Computed values

AuPd₂SrSb (space group P4/nmm); r2SCAN meta-GGA; shear modulus 26 GPa; E 71 GPa
TlCsO₂ (space group R3̄m); r²SCAN+rVV10; E_f -1.14 eV per atom
ZnNa₂Se₂ (space group Ibam); DFT (PBEsol); V/N 23.3 Å^3/atom
BaSrAl8Te14 (space group P1); DD-r²SCANH with spin-orbit coupling; calculated electronic band gap 2.64 eV
Zn2FeO3 (space group Cmc21); r²SCAN+U; calculated lowest direct bandgap 0.24 eV
potassium aurate(III) (KAuO₂) (space group Pmmm); r²SCAN+rVV10; shear modulus 28 GPa; E 73 GPa
Ta₂Rb₃Cs₃Te₁₀ (space group P6̄2m); r²SCAN+rVV10; E_f -0.87 eV per atom
FeMnO₃ (space group Pna2₁); r²SCAN+U; maximum local magnetic moment 3.84 μB; saturation magnetization 0.00 T; E(lowest non-FM order) − E(FM) -121 meV per magnetic atom
BeMgS₂ (space group I4̄2d); r2SCAN meta-GGA; bulk modulus 76 GPa
Sr3Si2As4 (space group C2/c); r2SCAN meta-GGA; V/N 27.1 Å^3/atom; vs experimental value: volume = 26.78 Å³/atom (diffraction)
SnCs₂GeI₆ (space group Fm3̄m); r²SCAN+rVV10; net magnetic moment μ 0.00 μB/atom
RuMnAgBr₆ (space group P312); r²SCAN+U+rVV10 (remark: the magnetic order is undecided); maximum local magnetic moment 4.55 μB; saturation magnetization 0.00 T; abs((N_↑ − N_↓)/(N_↑ + N_↓)) at E_F 0.0 %; E(lowest non-FM order) − E(FM) -2.2 meV per magnetic atom
lutetium oxide chloride (LuOCl) (space group R3̄m); r2SCAN meta-GGA; ε_∞ (r2SCAN) 3.34
RuBiSrO₆ (space group P3̄1m); r2SCAN meta-GGA; E_f -1.55 eV per atom
SnPtBr₆ (space group R3); rev-vdW-DF2; E_f -0.45 eV per atom
Os₂CaSi₂ (space group I4/mmm); DFT (PBE); V/N 17.2 Å^3/atom
Cs3Co2Fe3O10 (space group P21212); r²SCAN+U; V/N 20.8 Å^3/atom
AgLuSe₂ (space group R3̄m); r2SCAN meta-GGA; ρ 7.43 g/cm^3; energy above the lowest-energy combination of other phases 24 meV per atom; atomisation energy per atom 4.39 eV per atom; vs experimental value: AgLuSe2 (orthorhombic, AgErSe2 type, P212121): density = 7.64 g/cm³ (X-ray density)
U₁₁N₉ (space group C2/m); r2SCAN meta-GGA; net magnetic moment μ 0.00 μB/atom
CuCd₂P₂O₈ (space group P1̄); r2SCAN meta-GGA; V/N 12.6 Å^3/atom; vs experimental value: volume = 12.51 Å³/atom (295 K, diffraction)
Ru₂PuSi₂ (space group I4/mmm); r2SCAN meta-GGA; E_f -0.83 eV per atom
niobium(IV) oxide (NbO₂) (space group P6₃/mmc); r2SCAN meta-GGA (remark: the magnetic order is undecided); net magnetic moment μ 0.00 μB/atom
Na₂B₃O (space group Cmcm); r²SCAN+rVV10; ρ 2.30 g/cm^3; energy above the lowest-energy combination of other phases 305 meV per atom; atomisation energy per atom 4.60 eV per atom; DOS at E_F 0.17 per eV per atom
FeLi₂Br₄ (space group Cmmm); r²SCAN+U; net magnetic moment μ 0.00 μB/atom
thorite (thorium(IV) silicate); DFT (PBE); ρ 6.54 g/cm^3; energy above the lowest-energy combination of other phases -11 meV per atom; atomisation energy per atom 7.23 eV per atom; vs experimental value: density = 6.7 g/cm³ (tetragonal, 298 K)
YLi₂NaP₂ (space group P3̄m1); PET-OMAD, quasi-harmonic to first order (on a structure that the potential relaxed and DFT didn't); average linear thermal expansion coefficient at 300 K (machine-learning potential) 27.9 ppm/°C; Grüneisen γ (300 K, ML potential) 1.61; linear thermal expansion coefficient along the a axis at 300 K from a machine-learning potential 14.3 ppm/°C; linear thermal expansivity parallel to b at T = 300 K (machine-learned force field) 14.3 ppm/°C; α_c (300 K, MLIP) 55.0 ppm/°C
IrIn4 (space group Cmmm); r2SCAN meta-GGA; ρ 9.39 g/cm^3; atomisation energy per atom 3.46 eV per atom; DOS at E_F 0.39 per eV per atom
HfBa₂Te₄ (space group C2/m); r²SCAN+rVV10; E_f -1.49 eV per atom
oP10-chromium tetraboride; DFT (PBE); bulk modulus 270 GPa; vs experimental value: bulk modulus = 230 GPa (powder, high-pressure X-ray diffraction)
LiMg2Ga (space group Fm-3m); DFT (PBE); V/N 18.6 Å^3/atom; vs experimental value: volume = 17.72 Å³/atom (diffraction)
VTiBr₂Cl₂ (space group P2/m); r²SCAN+U+rVV10 (remark: the magnetic order is undecided); net magnetic moment μ 0.17 μB/atom
bismuth tellurium iodide (BiTeI) (space group P3m1); r2SCAN meta-GGA; ε_∞ (r2SCAN) 10.47; vs experimental value: electronic permittivity = 19 (in the basal plane)